{"formula": "ordered Ge0.2Si0.8C", "sg": "P3m1", "case": "substitutional antimony impurity at the germanium site (Sb_Ge), substitution level 1/4", "xc": "PBE", "lattice parameter a [Å]": 3.150, "c [Å]": 12.88, "⟨d⟩ from the doped site to its 4 NNs [Å]": 2.069, "ΔV_atom/V_atom [%]": 1.468}
{"formula": "ordered GaP0.75As0.25", "sg": "R3m", "case": "substitutional sulfur impurity at the phosphorus site (S_P) (site 1 of 3), substitution level 1/12", "xc": "PBEsol", "lattice parameter a [Å]": 3.904, "c [Å]": 37.99, "⟨d⟩ from the doped site to its 4 NNs [Å]": 2.457, "ΔV_atom/V_atom [%]": 0.859}
{"formula": "B-phase vanadium dioxide", "experiment": "a = 12.093, b = 3.702, c = 6.433 Å (on the paper's own axes), density = 4.05 g/cm³ (VO2(B))", "xc": "PBE", "lattice parameter a [Å]": 12.00, "unit cell dimension b [Å]": 3.712, "c [Å]": 6.436, "density ρ [g cm⁻³]": 4.019, "mean nearest-neighbour distance [Å]": 1.811, "cell angle beta (conventional cell) [degrees]": 107.0}
{"formula": "WGeSi", "sg": "I4mm", "xc": "PBE", "lattice parameter a [Å]": 3.287, "c [Å]": 8.082, "density ρ [g cm⁻³]": 10.82, "mean nearest-neighbour distance [Å]": 2.647, "shortest interatomic distance d_min [Å]": 2.644}
{"formula": "Hf4CN3", "sg": "Cmmm", "case": "substitutional zirconium impurity at the hafnium site (Zr_Hf) (next to 2 C and 4 N), Zr doping level: 12.5%", "xc": "r²SCAN", "lattice parameter a [Å]": 6.442, "unit cell dimension b [Å]": 9.107, "c [Å]": 3.218, "⟨d⟩ from the doped site to its 6 NNs [Å]": 2.301, "ΔV_atom/V_atom [%]": 0.645}
{"formula": "MgCu2-type Al2Sc", "case": "substitutional hafnium impurity at the scandium site (Hf_Sc), Hf doping level: 12.5%", "xc": "r²SCAN", "lattice parameter a [Å]": 7.538, "⟨d⟩ from the doped site to its 16 NNs [Å]": 3.144, "ΔV_atom/V_atom [%]": -0.756}
{"formula": "ordered Si0.5Ge0.3Sn0.2", "sg": "Imm2", "xc": "PBEsol", "lattice parameter a [Å]": 4.036, "unit cell dimension b [Å]": 4.043, "c [Å]": 28.70, "density ρ [g cm⁻³]": 4.224, "mean nearest-neighbour distance [Å]": 2.441, "average distance from Ge to its 4 nearest neighbors [Å]": 2.467}
{"formula": "BiInNi3", "sg": "P-6m2", "xc": "PBE", "lattice parameter a [Å]": 4.321, "c [Å]": 5.208}